DFT results

Calculations on BaScAu2 (space group P4/mmm) with PBEsol yield a cell volume per atom of 23.5 Å³/atom.
With WC, we obtain for cubic BAs a calculated energy band gap of 1.09 eV. Experiment gives it a band gap of 1.83 eV (zincblende, single crystal, UV-Vis transmission).
Calculations on ZrSe2I2 (space group C2/m) (+1% biaxial strain in the (001) plane) with rVV10 (remark: without LO-TO splitting) yield a maximum zone-center phonon frequency (no LO-TO splitting) of 292 cm-1.
With HSE06, we obtain for hexagonal InFeO3 (remark: not the ground state) a maximum site-projected spin moment of 4.119 μ_B.
With OFR2, we obtain for MgZn5S3Se3 (space group P3m1) (-1.2% biaxial strain in the (0001) plane) a strain energy of 3.002 meV atom⁻¹ and a ⟨σ_∥⟩ (tension positive) of -1.677 GPa.
Calculations on YGaN2 (space group P3m1) with AM05 yield a cell volume per atom of 14.7 Å³/atom.
Calculations on CaMg2H6 (space group P4/mmm) (+0.8% biaxial strain in the (110) plane) with r2SCAN yield a strain energy of 0.509 meV atom⁻¹ and a ⟨σ_∥⟩ (tension positive) of 0.858 GPa.
With LDA, we obtain for TaNb2SiC4 (space group P3m1) a near-Fermi-level density of states (DOS, window half-width ≈ 0.2 eV) of 0.494 states/eV per atom.
With HSE06, we obtain for LiAg3O2 (space group Amm2) a calculated energy band gap of 0.45 eV.
With PBEsol, we obtain for Mg2AuIn (space group Fm-3m) (remark: without LO-TO splitting) a maximum zone-center phonon frequency (no LO-TO splitting) of 217 cm-1.
With HISS, we obtain for Na2CoSnO4 (space group P2/m) a calculated energy band gap of 4.05 eV.
With LDA, we obtain for TaVMoS6 (space group P3m1) (remark: doubtful: it includes the strain energy of another functional's geometry) an enthalpy of formation of -1.07 eV/atom.
Calculations on Cu2SnTe3 (space group Imm2) (+1% biaxial strain in the (010) plane) with r2SCAN yield a near-Fermi-level density of states (DOS, window half-width ≈ 0.2 eV) of 0.105 states/eV per atom, a strain energy of 1.747 meV atom⁻¹ and a ⟨σ_∥⟩ (tension positive) of 0.958 GPa.
With PBEsol, we obtain for Cs2BaZn2Se3S (space group Cm) (remark: doubtful) a reciprocal of the direction-averaged inverse hole effective mass of 0.714 m_0.
Calculations on YTi2N3 (space group P-3m1) with vdW-DF2 yield an elastic stiffness constant C33 of 393.1 GPa, an elastic stiffness constant C44 of 141.7 GPa, a Poisson's ratio (Voigt–Reuss–Hill average) of 0.230, a longitudinal sound velocity v_l (polycrystalline) of 8.357 km s⁻¹, an isotropic aggregate V_S of 4.951 km s⁻¹ and a θ_D from elastic constants of 719.4 K.
Calculations on In3AlP3As (space group Amm2) with PBEsol yield a cell volume per atom of 24.7 Å³/atom.